Comparing methods with experiment: superconducting temperature

### ScAu2Al (Fm-3m)
| source | value | notes |
|---|---|---|
| experiment | 4.95 K | from the heat capacity, on a polycrystal |
| isotropic Eliashberg theory in r²SCAN | 5 K | calculated |
| DFT (r2SCAN) | 4.9 K | calculated |
| anisotropic Eliashberg theory in r²SCAN | 5.2 K | calculated |

### A15 Mo3Ga (Pm-3n)
| source | value | notes |
|---|---|---|
| experiment | 0.76 K | A15, highest reported, composition may deviate from 3:1 |
| experiment | 0.78 K | A15 |
| DFT (r2SCAN) | 0.68 K | calculated |
| r²SCAN, by McMillan's formula | 0.75 K | calculated |
| isotropic Eliashberg theory in PBEsol | 0.5 K | calculated |

### Heusler TmPd2Sn
| source | value | notes |
|---|---|---|
| experiment | 1.77 K | D0_3 (BiF3 type) |
| r²SCAN, by McMillan's formula without 4f moments | 4 K | calculated |
| r²SCAN, by Allen and Dynes formula without 4f moments | 4.2 K | calculated |

### AuCu3-type LaSn3
| source | value | notes |
|---|---|---|
| experiment | 6.45 K | Cu3Au type |
| PBEsol+SOC, by McMillan's formula | 3.7 K | calculated |
| DFT (r2SCAN) | 6.4 K | calculated |
| anisotropic Eliashberg theory in r²SCAN | 6.5 K | calculated |

### Heusler LuPd2Sn
| source | value | notes |
|---|---|---|
| experiment | 3.11 K | BiF3 type |
| experiment | 3.05 K | by transport measurements |
| isotropic Eliashberg theory in PBEsol | 2.3 K | calculated |
| anisotropic Eliashberg theory in PBEsol | 2.4 K | calculated |

### Sn4As3 (R-3m)
| source | value | notes |
|---|---|---|
| experiment | 1.14 K | in a structure assigned to a non-centrosymmetric group, by heat capacity, on a single crystal |
| experiment | 1.2 K | laitakarite type |
| PBEsol+SOC, by Allen and Dynes formula | 0.66 K | calculated |
| DFT (r2SCAN) | 0.68 K | calculated |
| Eliashberg theory (on r²SCAN's linear response, with PBEsol's spin-orbit correction), by isotropic Eliashberg theory | 0.9 K | calculated |

### cuprostibite (Cu2Sb)
| source | value | notes |
|---|---|---|
| experiment | 0.085 K | - |
| PBEsol+SOC | 0 K | calculated |
| isotropic Eliashberg theory in PBEsol | 0 K | calculated |
| DFT (r2SCAN) | 0 K | calculated |

### spinel CuRh2S4 (Fd-3m)
| source | value | notes |
|---|---|---|
| experiment | 4.8 K | - |
| DFT (r2SCAN) | 3.1 K | calculated |
| isotropic Eliashberg theory in r²SCAN | 3.1 K | calculated |
| isotropic Eliashberg theory in PBEsol | 3.3 K | calculated |

### NbRhP (Pnma)
| source | value | notes |
|---|---|---|
| experiment | 4.08 K | C37 (Co2Si type) |
| isotropic Eliashberg theory in PBEsol | 7.6 K | calculated |
| anisotropic Eliashberg theory in PBEsol | 7.6 K | calculated |

### A15 Cr3Ge
| source | value | notes |
|---|---|---|
| experiment | 1.2 K | A15 |
| anisotropic Eliashberg theory in PBEsol | 0.8 K | calculated |
| isotropic Eliashberg theory in PBEsol | 0.6 K | calculated |

### B2 TiRu (Pm-3m)
| source | value | notes |
|---|---|---|
| experiment | 1.07 K | B2 |
| anisotropic Eliashberg theory in r²SCAN | 0 K | calculated |
| DFT (r2SCAN) | 0 K | calculated |
| isotropic Eliashberg theory in r²SCAN | 0 K | calculated |

### A15 Nb3Pb
| source | value | notes |
|---|---|---|
| experiment | 8 K | A15 |
| isotropic Eliashberg theory in PBEsol | 26.2 K | calculated |
| anisotropic Eliashberg theory in PBEsol | 26.8 K | calculated |